{"formula": "InAl3SbAs3", "sg": "#156", "case": "under biaxial strain of +3% in the (10-10) plane, other dimensions fixed", "xc": "DD-RSH-CAM", "calculated energy gap [eV]": 0.80}
{"formula": "Cu3TaSe2Te2", "sg": "#35", "xc": "DD-RSH-CAM", "calculated energy gap [eV]": 2.08}
{"formula": "B3 ZnO", "xc": "HSE06", "calculated energy gap [eV]": 2.39, "experiment": "band gap = 3.27 eV (zinc blende)"}
{"formula": "HgSn2Se2Te", "sg": "#156", "xc": "BEEF-vdW", "calculated energy gap [eV]": 0.00}
{"formula": "chalcopyrite AgTlSe2", "xc": "BEEF-vdW", "calculated energy gap [eV]": 0.00, "experiment": "AgTlSe2 (phase not stated): band gap = 0.7 eV"}
{"formula": "InGaAl2P2Sb2", "sg": "P2", "case": "+2.4% biaxial strain in the (001) plane", "xc": "r²SCAN", "calculated energy gap [eV]": 0.50}
{"formula": "Zn4Si", "sg": "#87", "case": "using the Al4Si cell parameters", "xc": "HISS", "calculated energy gap [eV]": 0.00}
{"formula": "Cs4GaI5", "sg": "#79", "xc": "r²SCAN", "calculated energy gap [eV]": 3.75}
{"formula": "In2Al3P5", "sg": "#119", "xc": "r2SCAN0", "calculated energy gap [eV]": 3.16}
{"formula": "Mg2CdZnTe4", "sg": "#115", "xc": "N12-SX", "calculated energy gap [eV]": 2.44}
{"formula": "Ga4CO4", "sg": "#82", "xc": "HSE06", "calculated energy gap [eV]": 3.53}
{"formula": "Cu2ZnAl", "sg": "#225", "case": "using the Ir2ZnAl cell parameters", "xc": "HSEsol", "calculated energy gap [eV]": 0.00}
{"formula": "IrCu", "sg": "Pm-3m", "xc": "PBEsol", "calculated energy gap [eV]": 0.00}
{"formula": "Pt2Se3Te", "sg": "P3m1", "case": "at 0.5 GPa", "xc": "r2SCAN+rVV10", "calculated energy gap [eV]": 0.00}
{"formula": "alpha-SnSe", "sg": "Pnma", "xc": "HSE06", "calculated energy gap [eV]": 1.08, "experiment": "band gap = 0.91 eV (300 K, optical absorption edge)"}
{"formula": "Ti4PtAg", "sg": "#123", "xc": "r2SCAN+SOC", "calculated energy gap [eV]": 0.00}
{"formula": "Ba2Ga3Si", "sg": "P6/mmm", "case": "-3% biaxial strain in the (11-20) plane, other dimensions held", "xc": "rSCAN", "calculated energy gap [eV]": 0.00}
{"formula": "Sr3CaSn2O8", "sg": "Pm", "xc": "evGW0@r2SCAN", "calculated energy gap [eV]": 4.57}
{"formula": "HfTaCSb", "sg": "#187", "xc": "HSE06", "calculated energy gap [eV]": 0.00}
{"formula": "RbNa2CuO2", "sg": "#107", "xc": "TASK", "calculated energy gap [eV]": 3.11}
{"formula": "Sr3Al2As4", "sg": "C2/c", "case": "+1.5% biaxial strain in the (100) plane, other dimensions held", "xc": "HSE06", "calculated energy gap [eV]": 1.85}
{"formula": "TiRuC", "sg": "#31", "xc": "WC", "calculated energy gap [eV]": 0.00}
{"formula": "TaVPd2Al2", "sg": "#115", "xc": "HSEsol+SOC", "calculated energy gap [eV]": 0.33}
{"formula": "K2PdS2", "sg": "#36", "xc": "DD-RSH-CAM", "calculated energy gap [eV]": 3.22}